Benchmark for scottyite (BaCu2Si2O7)

Volume. Calculations give 13.04 Å³/atom with r²SCAN+U and 13.02 Å³/atom with DFT (r2SCAN). In the lab it is 13.04 Å³/atom (diffraction).